We ran r²SCAN+SOC on Mo substituting for Ta (site 1 of 4) in Ti3Ta4SiC4 (P3m1) (1 in 16) and found that its electronic density of states near the Fermi level (within about 0.4 eV) is 0.441 states/eV per atom.
When CuMoO4-III (P-1) is calculated with PBEsol+SOC (remark: not the ground state), the electronic density of states near the Fermi level (within about 0.4 eV) is 0.201 states/eV per atom, the maximum atom-resolved spin moment is 0.557 Bohr magnetons and the maximum absolute site-resolved orbital moment m_orb is 0.071 Bohr magnetons.
When Mn substituting for Ti in PbTi2SnO6 (Amm2) (1 in 8) is calculated with vdW-DF2, the M_tot per cell is 3 Bohr magnetons and the maximum atom-resolved spin moment is 2.442 Bohr magnetons.
We ran r²SCAN+D3(BJ)-ATM on Sc3RhGa2 (P4/mmm) and found that its V/N is 17.7 Å³ per atom.
We ran hybrid DFT (HSE06) on the point defect P_S in CaAg2GaS4 (calcium silver gallium sulfide) (I-42m, No. 121) (1 out of 16) and found that its electronic density of states near the Fermi level (within about 0.4 eV) is 0.159 states/eV per atom.
When a (10-10)-oriented surface of Sc3Pd2Al3Si (scandium palladium aluminum silicide) (P-62m, No. 189) (18.4 Å thick) is calculated with r²SCAN+SOC, the electronic density of states near the Fermi level (within about 0.2 eV) is 0.440 states/eV per atom.
When the point defect Pb_Ge in stannite CdCu2GeSe4 (I-42m, No. 121) (1 out of 8) is calculated with hybrid DFT (HSE06), the computed width of the largest electronic gap close to E_F is 0.643 eV and the computed energy gap between occupied and unoccupied states is 0.643 eV. In the lab, CdCu2GeSe4 (I-42m) shows an optical gap of 1.2 eV (taken as a direct gap, at 300 K, from a Tauc plot of absorption, on a single crystal).
We ran r²SCAN+D4 on a (0 1 0)-oriented surface of Cs2F4O2Te (C2/m, No. 12) (9.4 Å thick) and found that its E_vac − E_VBM is 6.34 eV.
When the point defect Zn_Ga (site 2 of 3) in Ga7AlAs8 (gallium aluminum arsenide) (Fmm2, No. 42) (1 out of 14) is calculated with hybrid DFT (HSE06) (remark: doubtful: it includes the strain energy of another functional's geometry), the energy of substitution is 1.07 eV.
When CaCoF4 (calcium cobalt fluoride) (I41/a, No. 88) is calculated with DFT (LDA) (remark: doubtful: it includes the strain energy of another functional's geometry), the enthalpy of formation is -2.93 eV per atom.
When LiN3 (lithium nitride) (R-3m, No. 166) is calculated with DFT (PBEsol), the V/N is 10.9 Å³ per atom.
When a (0 1 0)-oriented surface of AsSmTe (Pnma, No. 62) (8.1 Å thick) is calculated with SevenNet-l3i5 (machine-learned potential), the surface energy is 0.77 J m⁻².
When the neutral point defect Se_Te (site 1 of 3) in Cd5Se3Te3Zn (P3m1, No. 156) (vs. pure elements, 36 atoms/cell) is calculated with hybrid DFT (HSE06), the ΔE_f is -0.43 eV.
When CsCuCdSe2 (cesium copper cadmium selenide) (Cmme, No. 67) is calculated with PET-OMAD-S (machine-learned potential), the arithmetic mean of the Voigt and Reuss shear moduli is 8.21 GPa, the aggregate Young's modulus Y (VRH) is 21.60 GPa, the VRH Poisson's ratio is 0.316, the polycrystalline longitudinal sound velocity is 2.365 km/s, the polycrystalline shear wave velocity is 1.226 km/s and the θ_D from elastic constants is 133.9 K.
When the point defect Ru_Rh in NbRhNi2 intermetallic (Pmmn, No. 59) (1 out of 8) is calculated with DFT (PBEsol), the electronic density of states near the Fermi level (within about 0.4 eV) is 0.681 states/eV per atom.
We ran DFT (r2SCAN) on a (10-10)-oriented surface of LiIrF6 (lithium iridium fluoride) (R-3, No. 148) (4.5 Å thick) and found that its total magnetic moment per atom is 0.25 μB/atom.
We ran DFT (PBEsol) on Ni2Pd2Cu intermetallic (Cmcm, No. 63) and found that its electronic density of states near the Fermi level (within about 0.4 eV) is 1.315 states/eV per atom, its spin polarisation in the vicinity of the Fermi level is -49.86 %, its arithmetic mean of the Voigt and Reuss shear moduli is 67.33 GPa, its aggregate Young's modulus Y (VRH) is 181.6 GPa, its maximum phonon frequency at Γ (simulation cell) is 254.6 cm^-1 and its maximum atom-resolved spin moment is 0.768 Bohr magnetons.
We ran vdW-DF2 on the point defect Ni_Rh in MnRhSi (manganese rhodium silicide) (Pnma, No. 62) (Ni doping level: 12.5%) and found that its electronic density of states near the Fermi level (within about 0.4 eV) is 0.665 states/eV per atom, its spin polarisation in the vicinity of the Fermi level is -21.73 %, its M_tot per cell is 23.96 Bohr magnetons and its maximum atom-resolved spin moment is 3.041 Bohr magnetons.
We ran DFT (PBEsol) on a (10-11)-oriented surface of V6Fe7 intermetallic (R-3m, No. 166) (7.8 Å thick) (remark: doubtful) and found that its total magnetic moment per atom is 0.36 μB/atom.
When a (1 1 0)-oriented surface of Pd5CuIn4 intermetallic (P4/mmm, No. 123) (9.1 Å thick) is calculated with DFT (r2SCAN), the workfunction is 4.55 eV.
We ran DFT (r2SCAN) on the point defect Rh_Ru (site 1 of 2) in RuCu3O6 (ruthenium copper oxide) (R-3, No. 148) (1 out of 4) (remark: doubtful: the cells may be in different spin or electronic states, so their differences needn't come from the stated change) and found that its spin polarisation in the vicinity of the Fermi level is 39.33 %, its M_tot per cell is 5 Bohr magnetons and its maximum atom-resolved spin moment is 1.227 Bohr magnetons.
When the point defect Ru_Fe in Nb2Fe3Co intermetallic (R-3m, No. 166) (1 out of 12) is calculated with TM, the electronic density of states near the Fermi level (within about 0.4 eV) is 1.206 states/eV per atom, the spin polarisation in the vicinity of the Fermi level is -4.72 %, the M_tot per cell is 14.87 Bohr magnetons and the maximum atom-resolved spin moment is 1.480 Bohr magnetons.
When AgHS (Aem2, No. 39) is calculated with rVV10, the enthalpy of formation is -0.16 eV per atom.
We ran r²SCAN+D3(BJ) on S7Ta2TeW2 (P3m1, No. 156) and found that its electronic density of states near the Fermi level (within about 0.4 eV) is 0.343 states/eV per atom.